Computed values

With DFT-LDA, we obtain for vacancy-ordered double perovskite Rb2TiCl6(111) surface (slab thickness = 17.7 Å) a calculated bandgap energy of 2.10 eV.
Calculations on a substitutional Cr impurity at the Mn site (CrMn) in MnFe2Al (I4/mmm) (sublattice concentration 1/8) with DFT (PBEsol) yield a substitutional energy of 0.05 eV.
Calculations on a (11-20) surface slab of CdSiP2 (slab thickness of about 8 Å, indexed in the ordered cell, P atoms nearest the surface replaced with Sb) with AM05 yield an E_vac − E_VBM of 4.61 eV.
With DFT (PBEsol), we obtain for CsCl-type CoSi(110) surface (slab thickness = 7.8 Å) a γ_surf of 1.14 J m-2.
Calculations on Ga2CS (R3m) with revPBE+D3(BJ) (remark: doubtful: it includes the strain energy of another functional's geometry) yield a formation enthalpy of -0.14 eV/atom.
Calculations on InGaAl2O6 (Cm) with PBEsol0 yield a calculated widest band gap in the vicinity of the Fermi level of 4.537 eV and a calculated highest occupied to lowest unoccupied eigenvalue gap of 4.537 eV.
With DFT (PBEsol), we obtain for a substitutional Ga impurity at the Si site (GaSi) (next to 1 Mo, 3 Nb, 9 Si and 1 Ti) in TiNb2MoSi8 (C222) (sublattice concentration 1/16) an average DOS within approximately ±0.4 eV of the Fermi level of 0.379 states/eV per atom.
With PBE+D3(BJ), we obtain for a neutral missing Ba atom (VBa) in Ba2CuO2Te (P4/mmm) (supercell size: 24 atoms, reference: pure elements) (remark: doubtful: it includes the strain energy of another functional's geometry) a formation enthalpy of 5.83 eV.
Calculations on a two-dimensional crystal of Ga4TeSeS2 with HSE06 hybrid DFT (remark: doubtful) yield an electron affinity (EA) of 3.60 eV.
Calculations on the (101) surface of Ni2B (I4/mcm) (4.9 Å film) with DFT (PBE) yield a γ_surf of 2.22 J m-2.
With PET-MAD-S 1.6+D3(BJ) (machine-learned potential), we obtain for a two-dimensional crystal of SnSSe (C2/m) (2L) a cleavage energy Ecl of 0.31 J m-2.
Calculations on Al2Ga2P3As (Amm2) with DFT (PBEsol) yield a volume of 20.9 Å^3/atom.
Calculations on a neutral Ag vacancy in AgAl (Pmmn) (under -1.2% of biaxial strain in the (010) plane, 32-atom cell) with DFT (PBE) yield a mean outward relaxation of the nearest neighbours around the defect of -0.059 Å and a maximum host-atom displacement Δr_max of 0.109 Å.
Calculations on CoTi (Pm-3m) with DFT (PBE) (remark: doubtful: the run may have ended in a false, metastable or unconverged electronic or spin state) yield an average DOS within approximately ±0.2 eV of the Fermi level of 1.399 states/eV per atom, a mean Fermi velocity ⟨vF⟩ of 3.093 10⁵ m/s and a maximum atom-resolved spin moment of 0.000 μB.
Calculations on GeSi5 (Imm2) with MACE-MPA-0 (machine-learned potential) yield a volume of 20.9 Å^3/atom.
Calculations on LiAgF2 (I-42d) with HSE06@PBE yield a calculated Eg (direct) of 3.185 eV.
With DFT (PBEsol), we obtain for KNaMg2F6 (P4/mmm) a lattice constant a of 3.950 Å and a c-axis length of 7.897 Å.
Calculations on HfTiO4(010) surface (P2_1/m) (slab thickness = 7.3 Å) with LDA+U yield an electron affinity (EA) of 4.04 eV.
With r2SCAN meta-GGA, we obtain for the (110) surface of LiBi (P4/mmm) (14.2 Å film) an avg. NN distance rNN of 3.068 Å, an extent of the slab's atomic coordinates along the surface normal of 11.58 Å and a minimum atomic pair distance r_min of 2.996 Å.
Calculations on a substitutional Bi impurity at the Nb site (BiNb) (site 1 of 5) in TaNb5N6 (Cm) (sublattice concentration 1/15) with r2SCAN meta-GGA yield an average DOS within approximately ±0.4 eV of the Fermi level of 0.229 states/eV per atom.
With HSE06@PBE, we obtain for AlSb(110) surface (slab thickness = 6.6 Å) a calculated bandgap energy of 0.63 eV. Measurements on bulk AlSb (sphalerite, F-43m) find a band gap of 1.6 eV (298 K).
Calculations on TiGe2O6(001) surface (C2/c) (slab thickness = 5.2 Å) with r2SCAN meta-GGA yield an electron affinity (EA) of 4.57 eV.
With DFT (PBE), we obtain for a substitutional Ge impurity at the Bi site (GeBi) in a sheet of SnBiSbSe4 (sublattice concentration 1/4) (remark: doubtful) a WF of 5.42 eV.
Calculations on a (111) surface slab of Ru (thickness ≈ 11 Å, Cu substituted for the outermost Ru) with DFT (PBE) yield a WF of 4.73 eV.
Calculations on MnSO4 (Cmcm) with DFT (PBEsol) yield a lattice constant a of 5.279 Å, a unit-cell parameter b of 8.073 Å and a c-axis length of 6.781 Å. Experimentally, it has a = 5.267, b = 8.046, c = 6.848 Å (diffraction, on the paper's own axes).
Calculations on a two-dimensional crystal of BiSbTe3 (C2/m) (2L) with PET-OMat-S+D3(BJ) (machine-learned potential) yield a cleavage energy Ecl of 0.39 J m-2.
Calculations on a neutral Se vacancy in W2S3Se (P3m1) (24-atom cell, from the pure elements) with PBE+D3(BJ) yield a formation enthalpy of 2.78 eV.
Calculations on SrPbMgMoO6 (I-4) with HSE06 hybrid DFT yield a calculated bandgap energy of 3.08 eV.
Calculations on a neutral missing Mg atom (VMg) in MgZnO2 (R-3m) (28 atoms per supercell) with DFT (PBEsol) (remark: doubtful: the moment doesn't fit the electron count, so bands are partly filled on this k-mesh) yield a calculated widest band gap in the vicinity of the Fermi level of 2.685 eV and a calculated highest occupied to lowest unoccupied eigenvalue gap of 0.000 eV. Experiment gives Mg0.5Zn0.5O (alloy) a band gap of 4.5 eV (film).
With DFT (PBE), we obtain for a two-dimensional crystal of CrTaSe4 (Pmn2_1) (2L) a net magnetization of 0.46 μB/atom.
Calculations on Bi substituting for Sn (site 1 of 2) in HfSn2GeO8 (Cmm2) (1 in 4) with DFT (PBE) (remark: doubtful) yield a total spin moment per cell of 0.347 μB and a maximum atom-resolved spin moment of 0.068 μB.
Calculations on CsCl-type LaHg(110) surface (Pm-3m) (slab thickness = 16.6 Å) with PET-OMAD-S (machine-learned potential) yield a γ_surf of 0.64 J m-2.